## monoclinic EuO(OH) (P21/m)
r2SCAN+rVV10 results
atomic volume: 11.7 Å3/atom

## tetragonal TiGeSb (P4/nmm)
r2SCAN results
atomic volume: 18.8 Å3/atom
experiment: volume 18.76 Å³/atom (295 K, diffraction)

## orthorhombic Cs2Au2SnS4 (Fddd)
PBE results
atomic volume: 33.3 Å3/atom
experiment: volume 29.98 Å³/atom (diffraction)

## orthorhombic Ca2LaH7 (Imm2)
r2SCANh results
atomic volume: 12.4 Å3/atom